First-principles data

Experiment gives unstrained Fe (Im-3m) a volume of 11.77 Å³/atom (300 K, diffraction). At the HSE06 hybrid DFT level, hcp Fe (space group P63/mmc) (+3% uniaxial strain along [1-100]) shows an average volume per atom of 9.8 Å^3/atom.

At the DFT (PBEsol) level, PbCa2NP (space group P4/mmm) shows an E_f of -0.58 eV atom⁻¹.